DFT results

Within CHGNet 0.3.0 (machine-learned potential), LaCuMo2O6 [P4/mmm, tetragonal] (remark: doubtful: the cell is unstable against strain in DFT) is found to have a bulk modulus of 158 GPa.

InGaS2 [R3m] (on the lattice of InGaSe2) was studied in PBE+D3(BJ), where its bulk modulus equals 12 GPa.

Ta4RuAl11 [C222, orthorhombic] was studied in MACE-MPA-0 (machine-learned potential), where its bulk modulus equals 173 GPa.

In3P2As [C2221, orthorhombic] was studied in PET-OMat-S (machine-learned potential), where its bulk modulus equals 54 GPa.

NiZnSn2 [P-3m1] was studied in LDA, where its bulk modulus equals 96 GPa.

Within PET-OMat-S (machine-learned potential), VPtSi [F-43m] (on the lattice of VCoSi) is found to have a bulk modulus of 413 GPa.

β-moly disilicide [P6222, hexagonal] was studied in PBE, where its bulk modulus equals 207 GPa. In experiments on MoSi2 (I4/mmm), the bulk modulus is 210 GPa.

Mo2SeTe3 [P3m1, trigonal] was studied in rev-vdW-DF2, where its bulk modulus equals 41 GPa.

AuCuSnBi [P3m1, trigonal] was studied in PET-OMat-S (machine-learned potential), where its bulk modulus equals 70 GPa.

B1 chromium(III) nitride was studied in PET-OMat-S (machine-learned potential) (remark: not the ground state), where its bulk modulus equals 201 GPa. Measurements on it find a bulk modulus of 257 GPa (powder, 300 K, synchrotron X-ray diffraction in a large-volume press).

Within LAK, B2 iron monosilicide is found to have a bulk modulus of 264 GPa. Experimentally, FeSi (Pm-3m) has a bulk modulus of 225 GPa (powder, experimental equation of state to 67 GPa).

Within MACE-MPA-0 (machine-learned potential), Hf3MoN2 [Imm2, orthorhombic] is found to have a bulk modulus of 187 GPa.

Cr3Re [P4/mmm, tetragonal] was studied in PET-OMat-S (machine-learned potential), where its bulk modulus equals 252 GPa.

NbTa5C6 [P-3m1] was studied in PET-OMAD-S (machine-learned potential), where its bulk modulus equals 301 GPa.

SnGeSeTe [R3m, rhombohedral] was studied in MACE-MPA-0 (machine-learned potential), where its bulk modulus equals 28 GPa.

Within SevenNet-l3i5 (machine-learned potential), Mn6FeNi [Pm-3, cubic] is found to have a bulk modulus of 215 GPa.